Simulation summary

## GeBi2Te4 (R-3m)
r²SCAN+rVV10 results
volume: 33 A^3/atom
measured: volume 29.61 Å³/atom (diffraction)

## PdNiSi2 (Pmn21), on the lattice of CoNiSi2
DFT (r2SCAN) results
nearest-neighbor distance averaged over all atoms: 2.251 Å
mean distance between the palladium site and the 10 closest atoms: 2.474 Å

## Al3Y (Pm-3m), on the lattice of Mg3Y
DFT (r2SCAN) results
remark: doubtful
Fermi-surface average of vF: 5.823 10⁵ m/s

## CaGeTeSe (P2/m)
DFT (r2SCAN) results
remark: doubtful: the cell and its end members may not have kept one structure
energy of mixing ΔE_mix (reference states: CaGeTe2 and CaGeSe2, both in space group R-3m): 43.46 meV atom⁻¹